Ga4AlAs5 in Imm2, +2.25% [010] uniaxial strain / SevenNet-0 (machine-learned potential) / volume 24.0 Å³ per atom
PrYCr2O6 in Imm2 / PBE+U / lattice constant a 5.474 Å / lattice constant b 7.813 Å / lattice constant c 5.508 Å
WMo3S6Se2 in Cm / GFN1-xTB (tight binding) (remark: doubtful: it relaxed to a cell whose proportions differ from the given one's by over 8%; without LO-TO splitting) / highest zone-center phonon frequency 414 cm⁻¹
ThRh2 in P6_3/mmc / r2SCAN+SOC / calculated band gap 0.00 eV
TiSi2O6 in C222, -1% [100] uniaxial strain / GGA-PBEsol / energy relative to the unstrained cell 0.525 meV/atom / uniaxial stress, positive in tension -1.022 GPa
MoTe2, isolated sheet, in-plane εxx = εyy = -1.5% / GGA-PBEsol / work function 4.44 eV
HfZr2SiO8 in P-4m2 / MACE-MPA-0+D3(BJ) (machine-learned potential) / formation energy -3.16 eV per atom
BaCuVF6 in P-31c / PBE+U / formation energy -3.09 eV per atom
NiPt in P-6m2 / r²SCAN / density of states within about 0.2 eV of the Fermi level 1.137 states/eV per atom / mean Fermi velocity 3.045 10⁵ m/s / spin polarisation near the Fermi level -69.44 % / largest spin moment on one atom 0.901 μB [experimental value: Ni0.5Pt0.5 (alloy, Fm-3m): ordered moment 0.28 μB (for Ni, magnetic diffuse neutron scattering)]
AuInSTe in R3m / AM05 / density of states within about 0.2 eV of the Fermi level 0.081 states/eV per atom
Ni2SeO in P4/mmm, at 7.5 GPa / WC / net magnetic moment 0.00 μB per atom
rock-salt GaN in Fm-3m / MS2 / volume 9.3 Å³ per atom [experimental value: GaN (P63mc): volume 11.52 Å³/atom (diffraction)]
Ta2AsP in Imm2, -0.8% biaxial strain in the (100) plane / GGA-PBEsol / energy relative to the unstrained cell 2.209 meV/atom / mean in-plane stress, positive in tension -2.694 GPa
LiNbS2 in P3m1 / GGA-PBE / density of states within about 0.4 eV of the Fermi level 0.336 states/eV per atom
ZrCo6Ge4Si2 in P-6m2 / AM05 / density of states within about 0.4 eV of the Fermi level 0.705 states/eV per atom
Si5C3 in P-43m / PET-MAD-S 1.6 (machine-learned potential) / volume 12.5 Å³ per atom
NaLiTaNbO6 in R3, ε_biax = -1% in the (10-10) plane / PBE0@PBE / calculated band gap 5.76 eV
CaCuOS in Pmmm / PBE+U (remark: doubtful) / density of states within about 0.2 eV of the Fermi level 0.256 states/eV per atom
TiNbCuRuAl4 in P-4m2, +3% axial strain along [100] at fixed cross-section / GGA-PBE / calculated band gap 0.00 eV
Zn2MgBr6 in P-3m1 / PET-OMAD-S (machine-learned potential) / volume 27.6 Å³ per atom
6H-SiC in P63mc, +1.8% shear strain between [11-20] and [0001] / EDIP (force field) / energy relative to the unstrained cell 1.490 meV/atom / shear stress 2.550 GPa
Na4FeNi2O6 in C2/m / r²SCAN / largest spin moment on one atom 2.730 μB
Hf2ZrSe5Te in Cm, ε_biax = +1.5% in the (100) plane / PBE+D3(BJ) / energy relative to the unstrained cell 1.992 meV/atom / mean in-plane stress, positive in tension 0.902 GPa
NaBiSSe in R3m / PET-OMAD-S+D3(BJ) (machine-learned potential) / formation energy -0.82 eV per atom
cubic perovskite BaTiO3, +1.5% [001] uniaxial strain / GW (G₀W₀@PBEsol) / calculated band gap 3.12 eV [experimental value: unstrained BaTiO3 (Pm-3m): band gap 3.41 eV (thermal gap from high-temperature equilibrium conductivity (above 600 C), conductivity minimum vs PO2)]
SnWO5 in Pm / GGA-PBE (remark: doubtful) / mean electron effective mass 0.65 electron masses
LiScCo4Se8 in F-43m / PET-OMat-S (machine-learned potential) / formation energy -0.54 eV per atom
Hf2ZrS6 in P-3m1, +1.5% shear strain between [11-20] and [1-100] / LDA / hole mass (harmonic mean over directions) 0.619 m_e
InGa3S4 in P3m1 / rVV10 / elastic constant C13 13.14 GPa / elastic constant C33 40.03 GPa / elastic constant C44 10.53 GPa / Poisson's ratio (Hill average) 0.258
TaMoCuAl5 in P4/mmm / SevenNet-0 (machine-learned potential) (remark: without LO-TO splitting) / highest zone-center phonon frequency 315 cm⁻¹
SnPb3S2Se2, isolated sheet / GGA-PBE / mean distance to the nearest neighbour 2.739 Å / height between the outermost atoms 2.841 Å / lattice constant a 4.416 Å / lattice constant b 8.570 Å / mean distance from the Pb site to its 3 nearest neighbours 2.889 Å
Hf4TaN5 in I4/mmm / PET-MAD-S 1.6 (machine-learned potential) / volume 11.4 Å³ per atom